{"compound": "monoclinic V2ZnBa2O8", "space_group": "P2_1/c", "system": "at the r2SCAN geometry", "method": "HISS", "theoretical band gap [eV]": 5.9}
{"compound": "monoclinic Hg3Tl2Te4", "space_group": "C2/c", "method": "HSE06", "theoretical band gap [eV]": 1.5, "experiment": "optical gap 0.9 eV (at an unstated temperature)"}
{"compound": "spinel CdIn2O4", "space_group": "Fd-3m", "system": "on the r2SCAN structure", "method": "LAK", "theoretical band gap [eV]": 1.8}
{"compound": "CoTiO3", "space_group": "R-3", "system": "on the r2SCAN+U structure", "method": "HLE17", "theoretical band gap [eV]": 2.1, "experiment": "band gap 2.28 eV"}
{"compound": "TlPbI3", "space_group": "Cmcm", "system": "on the r2SCAN+rVV10 structure", "method": "evGW0", "theoretical band gap [eV]": 3.5, "experiment": "band gap 2.25 eV (single crystal)"}
{"compound": "Na2ZnGe2S6", "space_group": "Cc", "method": "HSE06", "remark": "it relaxed far from the starting structure", "theoretical band gap [eV]": 3.5, "experiment": "band gap 3.25 eV"}
{"compound": "cubic CoO", "space_group": "Fm-3m", "method": "r2SCAN0", "theoretical band gap [eV]": 4.8}
{"compound": "monoclinic Ga2Se3", "system": "at the r2SCAN geometry", "method": "PBE0", "theoretical band gap [eV]": 2.8, "experiment": "band gap 1.98 eV (β, 300 K, indirect, optical absorption)"}
{"compound": "orthorhombic Sn2BaS5", "space_group": "Pccn", "method": "HSEsol", "theoretical band gap [eV]": 2.6, "experiment": "Sn2BaS5 (orthorhombic): band gap 2.35 eV (single crystal, approximate value)"}
{"compound": "B20 MnSi", "space_group": "P2_13", "method": "r2SCANh", "theoretical band gap [eV]": 0.0, "experiment": "band gap 0 eV (a metal, no gap)"}
{"compound": "monoclinic Pb2NbO8Se2Cl", "space_group": "P2_1", "method": "PBE0", "theoretical band gap [eV]": 4.4, "experiment": "Pb2NbO8Se2Cl (monoclinic): band gap 3.67 eV"}
{"compound": "zinc-blende BeSe", "space_group": "F-43m", "method": "PBEsol", "theoretical band gap [eV]": 2.5, "experiment": "band gap 4.2 eV"}